{"formula": "IrNi2Ge", "sg": "P4/mmm", "case": "Ru substituting for Ir, 1 in 8", "xc": "MS0", "DOS within ~0.4 eV of E_F [states/eV per atom]": 0.733}
{"formula": "Ge2N4Si", "sg": "R3m", "case": "Ga-for-Si substitution (4-fold site), 1-in-4 replacement", "xc": "DFT (r2SCAN)", "substitution energy E_sub [eV]": 2.63}
{"formula": "CoCuPdPt", "sg": "P4mm", "case": "Ni-for-Co substitution, 1-in-8 replacement", "xc": "r2SCAN+rVV10", "remark": "doubtful: it includes the strain energy of another functional's geometry", "substitution energy E_sub [eV]": -0.03}
{"formula": "C6Nb5Ti", "sg": "C2/m", "xc": "PET-OMat-S (machine-learned potential)", "lowest ω_opt(Γ) (< 0 if imaginary) [cm^-1]": 119.7}
{"formula": "Cu3Si", "sg": "P63/mmc", "case": "(0001)-oriented surface, thickness t = 4.1 Å", "xc": "hybrid DFT (HSE06)", "remark": "doubtful: it includes the strain energy of another functional's geometry", "surface energy [J/m2]": 1.10}
{"formula": "CuMoTi", "sg": "P4/nmm", "xc": "EAM (force field)", "cell volume per atom [Å³ per atom]": 15.2}
{"formula": "Br3LiSn", "sg": "P21/m", "case": "(010)-oriented surface, thickness t = 8.6 Å", "xc": "DFT-PBEsol", "surface energy [J/m2]": 0.12}
{"formula": "LaHBr2", "sg": "P63/mmc", "case": "sheet, 1 layer", "xc": "rev-vdW-DF2", "ionization potential (IP) [eV]": 7.29}
{"formula": "Cu2GeS3", "sg": "Imm2", "case": "C-for-S substitution (next to 2 Cu and 2 Ge), 1-in-15 replacement", "xc": "r2SCAN+SOC", "DOS within ~0.4 eV of E_F [states/eV per atom]": 0.294}
{"formula": "Co2CsS2", "sg": "I4/mmm", "xc": "DFT (r2SCAN)", "cell volume per atom [Å³ per atom]": 20.8}
{"formula": "Al5As4GaSb2", "sg": "P2", "case": "neutral Ga-on-As antisite (site 1 of 3), 24 atoms per supercell", "xc": "hybrid DFT (HSE06)", "calculated largest gap near E_F [eV]": 0.305, "calculated energy of the lowest unoccupied state relative to the highest occupied state [eV]": 0.000}
{"formula": "Co4PdPt3", "sg": "Cm", "xc": "EAM (force field)", "Debye temperature from elastic wave velocities [K]": 266.2}
{"formula": "CsI3Pb", "sg": "Cmcm", "case": "(100)-oriented surface, thickness t = 9.4 Å", "xc": "hybrid DFT (HSE06)", "ionization potential (IP) [eV]": 5.94, "expt.": "CsI3Pb (orthorhombic perovskite, Pnma): ionisation energy = 6.25 eV (film, UPS with fitted band onset)"}
{"formula": "ordered CdS0.2Se0.8", "sg": "I-4", "xc": "vdW-DF2", "electron band mass [mₑ]": 0.06}
{"formula": "alpha-PbO2-type F2Mg", "case": "(010)-oriented surface, thickness t = 8.3 Å", "xc": "WC", "electron affinity χ [eV]": 1.69}
{"formula": "AgF6Ta", "sg": "P42/mcm", "case": "Cl-for-F substitution (site 1 of 2), 1-in-24 replacement", "xc": "hybrid DFT (HSE06)", "remark": "doubtful: it includes the strain energy of another functional's geometry", "substitution energy E_sub [eV]": 2.35}